crystal	symmetry	case	functional	remark	result	lab value
CuGa2PSe2	I-4m2, no. 119	cell parameters taken from CuGa2AsSe2	DFT-r2SCAN	-	onset energy of strong light absorption (abs. coeff. 10/μm) 1.722 eV; reflectance at 589 nm 28.91 %; refractive index at a wavelength of 589 nm 3.163; extinction coefficient at 589 nm 0.682; refractive index at a wavelength of 193 nm 2.134; extinction coefficient at 193 nm 2.269	-
Cd3Hg2ZnSe6	P3m1	on the lattice of Cd3Hg2ZnS6	DFT-HSE06	-	calculated bandgap energy 0.98 eV	-
FeAu8	I4/mmm, no. 139	-	OFR2	-	total magnetic moment per atom 0.35 Bohr magnetons per atom	-
In3AlSn4	Cmmm	-	AM05	doubtful: it includes the strain energy of another functional's geometry	E_form 0.05 eV/atom	-
Ta2MoO8	Cmm2, no. 35	-	DFT-r2SCAN	-	mean atomic volume 13.9 Å³ per atom	-
Ba2CuInO3S	P4/nmm, no. 129	applied [110]–[001] shear of +3%	MN15	doubtful: the cells may differ in a second way, such as a distortion that only some of them made, so their differences needn't come from the stated change	calculated Eg^dir 3.372 eV	-
Ge3Bi2Te6	R-3m, no. 166	-	rev-vdW-DF2	-	mean atomic volume 30.4 Å³ per atom	Ge3Bi2Te6 (R3m): volume 28.37 Å³/atom (diffraction)
tetrarooseveltite (bismuth arsenate)	-	-	TASK	-	calculated Eg^dir 4.510 eV	-
PbMn4Se2Te3	I-4m2, no. 119	cell parameters taken from PbCd4Se2Te3	DFT-r2SCAN	-	total magnetic moment per atom 2.00 Bohr magnetons per atom	-
SrLuF5	Immm	on the lattice of SrScF5	DFT-PBEsol	doubtful	mh* (harmonic average over directions) 3.179 mₑ	-
Ag7Cu	Fm-3m	-	DFT (LDA)	-	bulk modulus 144 GPa	-
HfNbMoS6	R3, no. 146	-	rVV10	not the ground state	mean atomic volume 20.3 Å³ per atom	-
copper(III) fluoride	C2/m, no. 12	applied [010]–[001] shear of +3%	HSE06+D3(BJ)	-	total magnetic moment per atom 0.50 Bohr magnetons per atom	-
VSnPtS6	P3m1, no. 156	-	rev-vdW-DF2	-	E_form -0.61 eV/atom	-
Ti2Pd2InSb	Ama2, no. 40	under 2.5 GPa pressure	DFT-HSE06	-	lattice parameter a 8.637 Å; lattice parameter b 8.639 Å; unit-cell parameter c 12.25 Å; density 7.923 g/cc; average nearest-neighbor distance 2.627 Å; mean bond length between the In site and its 4 nearest neighbours 2.667 Å	-
NaBrF2	R-3m, no. 166	-3.6% equibiaxial strain in (0001), other strain components zero	DD-RSH-CAM	-	calculated Eg^dir 5.690 eV; median optical transition energy 14.52 eV	-
C20H8N2S4	P21, no. 4	under 6 GPa pressure	r²SCAN+D3(BJ)	-	CBM effective mass 5.06 mₑ	-
SnAl2C	R-3m, no. 166	-	DFT-r2SCAN	-	calculated bandgap energy 0.00 eV	-
TiAu4	I4/m	-	EAM (force field)	-	mean atomic volume 17.4 Å³ per atom	-
KTl2TaSe4	I-42m	on the lattice of RbTl2TaSe4	DD-r²SCANH	-	calculated bandgap energy 3.21 eV	-
Ga2AlN3	P3m1, no. 156	+1% biaxial strain parallel to (0001)	GW (G0W0@HSE06)	-	calculated Eg^dir 4.317 eV	Ga2AlN3 (alloy, P63mc): band gap 4.09 eV (film, photoluminescence peak)
C4H20Cl6Ir2O6	P-1, no. 2	under uniaxial strain of +3% in the [100] direction, other dimensions fixed	HSE06+D3	-	average nearest-neighbor distance 1.288 Å; smallest first-neighbour distance of carbon 1.081 Å; longest center-to-vertex distance in the C coordination polyhedron 1.091 Å	-
Co4Ni3Ru	P2/m, no. 10	-	DFT-PBEsol	-	E_form 0.08 eV/atom	-
Fe6BSi2	P-62m	-	DFT-HSE06	-	mean atomic volume 11.0 Å³ per atom	-